DFT results

We ran optB88-vdW on Pd substituting for Cd in CdSiP2 in I-42d (1 in 10) (remark: doubtful: it includes the strain energy of another functional's geometry) and found that its ΔE_sub is 0.60 eV.

When a Ga-on-Sn substitution (GaSn) (site 4 of 6) in AuCuInSn3 in P3m1, #156 (substitution level 1/18) is calculated with optPBE-vdW, the density of electronic states g(E) within roughly 0.4 eV on either side of the Fermi level is 0.394 states/eV per atom.

When FeAsTe (100) in P21/c, #14 (slab thickness = 11.2 Å) is calculated with HSE06, the IP is 5.68 eV.

When VRu5 in P1 is calculated with PBEsol, the calculated Eg is 0.00 eV.

We ran N12 on a neutral Si vacancy in MgScAu2Si2 in P-6m2 (24-atom cell, from the pure elements) and found that its formation energy E_f is 2.15 eV.

Experiment gives K4OBr2 (I4/mmm) a = 5.145, c = 16.527 Å (structure determination). When anti-K2NiF4-type K4OBr2 is calculated with r2SCAN, the unit-cell parameter a is 5.141 angstrom and the c-axis lattice parameter is 16.52 angstrom.

When In3Ga2PSb4 in Imm2, #44 is calculated with PET-MAD-S 1.6 (machine-learned potential), the average volume per atom is 30.5 Å3/atom.

We ran r2SCAN on Zr6FeAs2 in P-62m, #189 and found that its density of electronic states g(E) within roughly 0.4 eV on either side of the Fermi level is 0.868 states/eV per atom.

When MgScZnIn in F-43m, #216 is calculated with r2SCAN, the average volume per atom is 19.9 Å3/atom.

When a neutral Te vacancy in Ba2La2CoTe2O12 in R-3 (38-atom cell) is calculated with r2SCAN+rVV10 (remark: doubtful: the run may have ended in a false, metastable or unconverged electronic or spin state), the net spin magnetization integrated over the cell is 8 μB and the largest local spin magnetic moment μ_spin is 2.860 μB.

We ran PBEsol on BaLaFeO4 (100) in I4mm, #107 (slab thickness = 7.5 Å) and found that its density of electronic states g(E) within roughly 0.2 eV on either side of the Fermi level is 0.312 states/eV per atom, its near-EF spin polarization is -53.87 % and its largest local spin magnetic moment μ_spin is 3.475 μB.

When a Co-on-Ir substitution (CoIr) (4-fold site) in Hf3Ir5B2 in P4/mbm, #127 (substitution level 1/20) is calculated with r2SCAN, the unit-cell parameter a is 9.214 angstrom, the c-axis lattice parameter is 3.361 angstrom, the ⟨d⟩ from the doped site to its 4 NNs is 2.221 angstrom and the relative change in volume per atom is -0.878 %.

When Pd2Se3 (0001) in R-3c, #167 (slab thickness = 10.9 Å) is calculated with PBEsol, the work function φ is 5.16 eV.

When SrInClBr2 in P21/m is calculated with HISS, the calculated largest energy gap near the Fermi level is 3.977 eV and the calculated highest occupied to lowest unoccupied eigenvalue gap is 3.977 eV.

When a neutral Li interstitial in Sc3Cd2InO8 in Cm (28-atom cell, from the pure elements) is calculated with PBEsol, the formation energy E_f is -0.47 eV.

When Sb substituting for As in Nb3AsSe3 in P63/m (1 in 4) is calculated with r2SCAN, the unit-cell parameter a is 10.00 angstrom, the c-axis lattice parameter is 3.577 angstrom, the ⟨d⟩ from the doped site to its 6 NNs is 2.775 angstrom and the relative change in volume per atom is 1.866 %.